* (112̄0)-oriented YMg₂Rh₃ surface (space group No. 164), sites: 2: the study of adsorption in the RPA (on RPBE's orbitals and structures) E_top − E_other for CO (RPA, most favorable other site) -0.13 eV
* Pd5Si (space group C2/m), interstitial Zn: r2SCAN insertion voltage V_ins (one Zn atom added) -0.01 V, partial atomic volume of a single added Zn atom 32.8 Å3, difference in total cell magnetic moment (with minus without one interstitial Zn atom) 0.00 μB
* (105)-oriented LiMgAg₃ surface (space group No. 123): r2SCAN specific surface energy 0.84 J/m2
* (0001)-oriented Li₅Cu₂Ge₂ surface (space group No. 164): RPBE E_ad of H using RPBE 0.45 eV, RPBE adsorption energy of OH -0.67 eV, RPBE ΔΔE_ads (H − OH) 1.12 eV
* Zr2Ni3Al5 (space group Cmc21): r2SCAN magnetic moment per atom 0.00 μ_B/atom
* Ag₂VO₂(AsO₄) (space group No. 2): the study of doping limits (r2SCAN, against HSE06's band edges) E_CBM − E_pin for n-type doping 0.87 eV, p-type dopability limit above the valence band edge 1.17 eV
* ZrBi₂ (space group No. 58): r2SCAN formation energy from the elements -0.35 eV atom⁻¹
* WC-type niobium nitride (space group No. 187): PBEsol average volume per atom 10.7 Å^3/atom [experimental value: volume 10.44 Å³/atom (diffraction)]